Simulation summary

- Cs₃Fe₄O₇(OH)·H₂O (space group P1): PBE computed E_g^dir 1.54 eV
- LiAuCl₂ (space group I222): HSE06 total magnetic moment per atom 0.00 μB per atom
- TlNiCl3 (space group P63/mmc): r2SCAN+U+rVV10 computed band gap E_g 3.19 eV
- Bi₂O₂S (space group P3̄m1): r2SCAN+rVV10 E_f -1.06 eV/atom
- NdTl (space group Pm3̄m): PBE volumetric mass density 9.69 g/cc, E_compound − E_competing phases -37 meV atom⁻¹, N(E_F) 0.68 per eV per atom
- LiNbO2 (space group P63/mmc): PBE atomic volume 9.7 Å³/atom [experimental value: volume 9.66 Å³/atom (diffraction)]
- NaBe₂(BO₃)F₂ (space group R32): r2SCAN atomic volume 10.1 Å³/atom [experimental value: NaBe2(BO3)F2 (C2): volume 10.66 Å³/atom (diffraction)]
- Pb₃BiO₄F (space group P4mm): rev-vdW-DF2 total magnetic moment per atom 0.00 μB per atom